{"formula": "hafnium titanate (HfTiO4)", "sg": "No. 31", "case": "neutral V_Hf, cell size N_atoms = 24", "xc": "PBEsol", "net magnetic moment of the simulation cell (spin only) [μB]": 4, "highest spin moment of any atom [μB]": 0.601}
{"formula": "In2SeS", "sg": "No. 160", "case": "ultrathin sheet, 1-layer", "xc": "HSE06@PBE", "theoretical lowest direct band-gap energy E_dir [eV]": 2.592}
{"formula": "diamond cubic Si", "sg": "Fd-3m", "case": "(111) surface, 12.6 Å film, hydrogen-capped", "xc": "PBEsol", "electron affinity χ [eV]": 3.65}
{"formula": "Heusler MnNi2Ge(110)", "case": "8.1 Å thick film", "xc": "MACE-MPA-0 (machine-learned potential)", "surface energy per unit area [J/m^2]": 1.32}
{"formula": "lonsdaleite-type tin(0001)", "case": "H-capped slab of thickness 3.9 Å", "xc": "PET-OMAD-S (machine-learned potential)", "excess energy per unit surface area vs. the bulk and free H2 molecules [J/m^2]": 0.389}
{"formula": "calcium sulfate (CaSO4)", "sg": "No. 216", "case": "(110) facet, 6.0 Å thick film", "xc": "PBE", "remark": "doubtful: it includes the strain energy of another functional's geometry", "surface energy per unit area [J/m^2]": 0.18}
{"formula": "matlockite-type SrFCl", "measured": "static permittivity 7 (along c)", "xc": "PBE", "total (electronic + ionic) dielectric constant": 10.0}
{"formula": "TiNbCN", "sg": "R3m", "case": "Cl substituting for C, 14.3% Cl", "xc": "PBEsol", "N(E) within ~0.4 eV of E_F [states/eV per atom]": 0.406}
{"formula": "iridium oxide (IrO2)", "sg": "No. 136", "case": "N_O, substitution level 1/16", "xc": "SevenNet-l3i5 (machine-learned potential)", "substitution energy [eV]": 2.55}
{"formula": "Sn2ZnO3(100)", "sg": "No. 12", "case": "8.9 Å thick film", "xc": "LDA", "ionization potential [eV]": 5.16}
{"formula": "Mg5HgSSe5", "sg": "Cm", "xc": "GLLB-SC", "remark": "doubtful", "directionally averaged hole effective mass (harmonic mean) [m_0]": 0.940}
{"formula": "Ni2GeSi(100)", "sg": "No. 4", "case": "9.2 Å thick film", "xc": "LDA", "remark": "doubtful: it includes the strain energy of another functional's geometry", "surface energy per unit area [J/m^2]": 1.02}
{"formula": "LaCuGa3", "sg": "No. 107", "case": "neutral V_Ga (5-fold site), 25-atom supercell, elemental reference states", "xc": "optB88-vdW", "remark": "doubtful: it includes the strain energy of another functional's geometry", "formation enthalpy [eV]": 1.58}
{"formula": "InGaTe2", "sg": "No. 186", "case": "ultrathin sheet, 3L", "xc": "HSE06@PBE", "theoretical VBM–CBM gap [eV]": 1.14}
{"formula": "PbGe3SSe2Te", "case": "ultrathin sheet", "xc": "PBE", "mean NN distance [Å]": 2.590, "geometric thickness (center to center of the outermost atoms) [Å]": 2.806, "lattice parameter a [Å]": 4.066, "lattice parameter b [Å]": 9.016, "Pb–neighbour distance averaged over the 5 closest atoms [Å]": 3.067, "Ge–neighbour distance averaged over the 5 closest atoms [Å]": 2.940}
{"formula": "C54 titanium disilicide", "measured": "volume 14.14 Å³/atom (diffraction)", "xc": "PBE", "cell volume per atom [Å3/atom]": 14.2}
{"formula": "SrCuNiAs2", "sg": "I-4m2", "case": "(100) surface, 4.1 Å film", "xc": "PBEsol", "surface energy per unit area [J/m^2]": 0.88}
{"formula": "HfTiN2(100)", "sg": "No. 129", "case": "9.4 Å thick film", "xc": "PBE", "surface energy per unit area [J/m^2]": 2.48}
{"formula": "hP12-tungsten diboride", "sg": "No. 194", "case": "Al_B (site 3 of 3), 3.12% Al doping", "xc": "r2SCAN", "N(E) within ~0.4 eV of E_F [states/eV per atom]": 0.269}
{"formula": "Cd2Zn3S5(11-20)", "sg": "No. 160", "case": "5.9 Å thick film", "xc": "AM05", "surface energy per unit area [J/m^2]": 0.44}
{"formula": "Ge3Si3N8", "sg": "No. 146", "case": "O_N (next to 3 Si), substitution level 1/16", "xc": "PW91", "remark": "doubtful: it includes the strain energy of another functional's geometry", "substitution energy [eV]": 0.64}
{"formula": "rock-salt lead selenide(001)", "case": "15.5 Å thick film", "measured": "PbSe (Fm-3m): electron affinity 4.2 eV", "xc": "optB88-vdW", "electron affinity χ [eV]": 3.91}
{"formula": "Ti2TaVO8", "sg": "No. 1", "xc": "PBE", "formation energy per atom [eV atom⁻¹]": -2.80}
{"formula": "CuPt-ordered GaAlAs2(11-20)", "case": "12.0 Å thick film", "xc": "HSE06@PBE", "electron affinity χ [eV]": 3.94}
{"formula": "Ba2SrPbF4Cl2I2", "sg": "Pm", "xc": "PBEsol", "formation energy per atom [eV atom⁻¹]": -2.79}
{"formula": "cadmium sulfide (CdS)", "case": "(110)-oriented film, ~15 Å thick, outermost S replaced by Se", "xc": "HSE06@PBE", "ionization potential [eV]": 6.35}
{"formula": "NbMo(100)", "sg": "No. 10", "case": "6.5 Å thick film", "xc": "PBEsol", "mean NN distance [Å]": 2.611, "separation of the film's two opposite outermost atomic planes [Å]": 5.107, "minimum distance between any two atoms [Å]": 2.525}
{"formula": "CrNi3(11-20)", "sg": "No. 187", "case": "3.7 Å thick film", "xc": "SevenNet-l3i5 (machine-learned potential)", "surface energy per unit area [J/m^2]": 2.44}
{"formula": "In2Al3PAs4(010)", "sg": "No. 44", "case": "4.1 Å thick film", "xc": "PBEsol", "surface energy per unit area [J/m^2]": 0.60}
{"formula": "Mn3Fe3Co2", "sg": "No. 115", "case": "Cr_Mn (next to 4 Fe and 4 Mn), substitution level 1/12", "xc": "SevenNet-l3i5 (machine-learned potential)", "substitution energy [eV]": -0.19}
{"formula": "LiZn5", "sg": "No. 189", "xc": "PBE", "incompressibility [GPa]": 62}
{"formula": "w-boron nitride(10-10)", "case": "8.8 Å thick film", "xc": "WC", "surface energy per unit area [J/m^2]": 2.24}